Calculated properties

formula  space group  system  functional  remark  result  expt.
monoclinic Y2O3  C2/m  +2.25% uniaxial strain along [100], other dimensions held  r²SCAN  -  E(ε) − E(0) 4.265 meV/atom; longitudinal stress in uniaxial tension (+) or compression (−) 4.331 GPa  -
intermetallic NbZr3Ga2  Fmm2  -  HSE12  doubtful: the average over energy may be far from the value at the Fermi level itself, and can even change the other way  mean density of states in a window of roughly ±0.2 eV centred on E_F 0.559 states/eV per atom  -
intermetallic Ca8Cd3Ag  P422  -  r²SCAN  -  volumetric mass density 3.196 g/cm3; mean distance to the closest neighbouring atom 3.280 Å; unit-cell parameter a 7.663 Å; lattice parameter c 6.776 Å; mean bond length between the Cd site and its 10 nearest neighbours 3.328 Å  -
Cd3Be2STe4  Imm2  at 2 GPa  r²SCAN  -  unit-cell parameter a 4.181 Å; lattice parameter b 20.96 Å; lattice parameter c 6.041 Å; volumetric mass density 5.633 g/cm3; mean distance to the closest neighbouring atom 2.424 Å; d_min(Cd–first shell) 2.586 Å  -
ilmenite-type MgGeO3  -  -  r²SCAN  -  calculated VBM–CBM gap 4.86 eV  MgGeO3 (Pbca): optical gap 5.68 eV (polycrystal, 295 K, diffuse reflectance)
Zr4CO3  P2/m  -  r²SCAN  -  atomic volume 12.3 Å³ per atom  -
SnGaInZnN4  Pm  -  LDA+U  -  atomic volume 13.0 Å³ per atom  -
RbCsBr2F2  I4mm  at 3 GPa  LDA  -  atomic volume 24.3 Å³ per atom  -